Pt (Fm-3m) by PET-MAD-S 1.6 (machine-learned potential) => Hill-averaged shear modulus GH 28.80 GPa, Young's modulus (Voigt–Reuss–Hill average) 82.71 GPa, stiffness matrix element C11 241.8 GPa, stiffness matrix element C12 201.3 GPa, stiffness matrix element C44 36.53 GPa, ν (Hill average) 0.436; vs lab value: shear modulus = 64.1 GPa, Young's modulus = 165 GPa (298 K), C11 = 346.7 GPa (single crystal, 300 K), C12 = 250.7 GPa (fcc, 298 K), C44 = 76.5 GPa (fcc), Poisson's ratio = 0.39
trigonal TiSnS4 (P3m1, #156), ε_[11-20] = -0.75%, uniaxial by vdW-DF-C09 (remark: doubtful) => effective mass of electrons 0.72 m0
monoclinic Rb2GeS3 (C2/m, #12), +4.5% (001) biaxial strain by AM05 => volume per atom 33.8 A^3/atom; vs lab value: unstrained Rb2GeS3 (C2/m): volume = 30.40 Å³/atom (296 K, diffraction)
orthorhombic Au3Cu3Sn2 (Amm2, #38), ε_[010] = -3%, uniaxial by r2SCAN => a-axis lattice constant 4.314 Å, cell length b 5.979 Å, c-axis length 10.51 Å, D_calc 12.48 g/cm^3, mean nearest-neighbour distance 2.664 Å, shortest Sn–neighbor distance in the first coordination shell 2.747 Å
SiGeO4 (P1), at 2 GPa by SevenNet-l3i5 (machine-learned potential) => volume per atom 16.8 A^3/atom
RbOs2O6 (Fd-3m) by RPBE => average DOS within approximately ±0.4 eV of the Fermi level 0.606 states/eV per atom
trigonal Zn3SSe2 (P3m1, #156), ε_[1-100] = -0.5%, uniaxial by PBEsol => static εr 9.9
M'-yttrium orthotantalate (P2/c, #13) by HSE06@PBE => calculated VBM–CBM gap 5.94 eV; vs lab value: optical gap = 5.1 eV (at an unstated temperature, from absorption and luminescence, on a powder)
CrPS4 (chromium phosphorus tetrasulfide), free-standing 2D crystal by HSE06 => ionization energy 6.69 eV
orthorhombic WMo3S8 (Imm2, #44) by PBEsol (remark: doubtful: it includes the strain energy of another functional's geometry) => formation energy from the elements -0.97 eV atom⁻¹
monoclinic Ga7AlN8 (Cm, #8), ε_[010] = -1%, uniaxial by PBE => a-axis lattice constant 10.46 Å, cell length b 6.349 Å, c-axis length 5.571 Å, D_calc 5.631 g/cm^3, mean nearest-neighbour distance 1.942 Å, shortest N–neighbor distance in the first coordination shell 1.905 Å
rocksalt lanthanum monoarsenide (Fm-3m, #225), ε_[110] = +0.5%, uniaxial by PBEsol => D_calc 6.213 g/cm^3, mean nearest-neighbour distance 3.054 Å, shortest As–neighbor distance in the first coordination shell 3.054 Å, longest As–neighbour distance in the first coordination sphere 3.059 Å, average strain perpendicular to the loading direction -0.147 %
monoclinic PtNiGeSi (Pm, #6), -1.2% (001) biaxial strain by SCAN => average DOS within approximately ±0.2 eV of the Fermi level 0.357 states/eV per atom
wurtzite GeC (P63mc) by PBE => calculated VBM–CBM gap 2.36 eV
trigonal Sc2Ge2O5 (P-3m1, #164) by optB88-vdW => calculated VBM–CBM gap 1.08 eV
trigonal Zn6S5Se (P3m1, #156) by PBEsol => formation energy from the elements -0.78 eV atom⁻¹